DFT results

β-GaS, isolated sheet, 2 layers | PBE0@PBE | theoretical lowest direct bandgap: 3.931 eV [observed: bulk GaS (P63/mmc): smallest direct gap 2.79 eV (powder, diffuse reflectance)]
chalcopyrite CuGaSe2 (I-42d), (110) surface, 9.9 Å film | DFT (r2SCAN) | theoretical lowest direct bandgap: 1.333 eV [observed: bulk CuGaSe2 (I-42d): band gap 1.63 eV]
SnGeSi4 (Imm2) | DFT-PBEsol | theoretical lowest direct bandgap: 0.250 eV
4H-Ge(0001) slab, 6.7 Å film, hydrogen-capped | RPBE | theoretical lowest direct bandgap: 0.842 eV
wurtzite TeZn(10-10) slab (P6<sub>3</sub>mc), 14.8 Å film | HSE06@PBE | theoretical lowest direct bandgap: 2.470 eV [observed: TeZn (P63mc): band gap 2.3 eV (nanostructure, micro-photoluminescence of single nanowires at room temperature)]
Cs2TeCl6 (Fm-3m) | HSE06@PBE | theoretical lowest direct bandgap: 3.491 eV
Al<sub>2</sub>InN<sub>3</sub>, (11-20) slab, about 10 Å thick (on the ordered crystal's own axes) | DFT-PBE | theoretical lowest direct bandgap: 1.132 eV
orthorhombic ordered Ga<sub>0.5</sub>Al<sub>0.5</sub>As(010) slab (Pmc2<sub>1</sub>), 20.8 Å film | DFT-PBE | theoretical lowest direct bandgap: 1.304 eV
orthorhombic ordered W<sub>0.5</sub>Mo<sub>0.5</sub>O<sub>3</sub> (Pmc2<sub>1</sub>), isolated sheet, 2 layers | DFT (LDA) | theoretical lowest direct bandgap: 1.585 eV
hexagonal AuNaTe(11-20) slab (P6<sub>3</sub>/mmc), 4.7 Å film | MS2 | theoretical lowest direct bandgap: 0.697 eV
monoclinic AsPS<sub>4</sub>Sb<sub>4</sub>(010) slab (Cm), 3.9 Å film | DFT-PBEsol | theoretical lowest direct bandgap: 1.347 eV
WZ AsGa(11-20) slab, 12.0 Å film | GLLB-SC | theoretical lowest direct bandgap: 2.020 eV [observed: bulk AsGa (cubic, F-43m): band gap 1.4 eV (298 K)]
wurtzite AlAs(10-10) slab, 3.5 Å film | HSE06@PBE | theoretical lowest direct bandgap: 3.111 eV [observed: bulk AlAs (zincblende, F-43m): smallest direct gap 3.03 eV (300 K, excitonic gap, high impurity content, photoluminescence)]
monoclinic ordered Hf<sub>0.5</sub>Zr<sub>0.5</sub>Se<sub>2</sub> (P2<sub>1</sub>/m), isolated sheet, 1 layer | DFT-PBE | theoretical lowest direct bandgap: 0.465 eV
rhombohedral SbScSe<sub>2</sub>Te (R3m), isolated sheet, 1 layer | PBE+D3(BJ) | theoretical lowest direct bandgap: 0.605 eV
Ba2LaTaO6 (C2/m), (010) surface, 9.1 Å film | DFT-PBEsol | theoretical lowest direct bandgap: 2.197 eV
hexagonal AsB (P-6m2), isolated sheet, 3 layers | DFT (r2SCAN) | theoretical lowest direct bandgap: 0.917 eV [observed: bulk AsB (F-43m): smallest direct gap 4.12 eV (298 K, ellipsometry)]
monoclinic MoS<sub>3</sub>Se<sub>3</sub>W<sub>2</sub> (Cm), isolated sheet, 1 layer | HSE06@PBE | theoretical lowest direct bandgap: 2.262 eV
cubic S<sub>2</sub>Sn(110) slab (Pa-3), 4.5 Å film | hybrid DFT (HSE06) | theoretical lowest direct bandgap: 2.598 eV [observed: bulk S2Sn (P-3m1): smallest direct gap 2.88 eV (optical measurement)]
N-phase NaNbO<sub>3</sub>(11-20) slab, 11.0 Å film | DFT-PBE | theoretical lowest direct bandgap: 2.539 eV [observed: bulk NaNbO3 (Pbcm): smallest direct gap 4.45 eV (295 K, spectroscopic ellipsometry)]
tetragonal GaN<sub>3</sub>Sc<sub>2</sub> (I4/mmm) | hybrid DFT (HSE06) | theoretical lowest direct bandgap: 1.560 eV
HgZn5Te6 (Cm), (010) surface, 13.0 Å film | HSE06@PBE | theoretical lowest direct bandgap: 2.030 eV
rhombohedral ordered In<sub>0.2</sub>Ga<sub>0.8</sub>Sb(11-20) slab (R3m), 4.5 Å film | DFT-PBE | theoretical lowest direct bandgap: 1.264 eV
α-quartz GeO2 (P3221), (10-11) surface, 10.5 Å film | HSE06@PBE | theoretical lowest direct bandgap: 2.701 eV [observed: bulk GeO2 (hexagonal, quartz type, P3121): band gap 6.6 eV]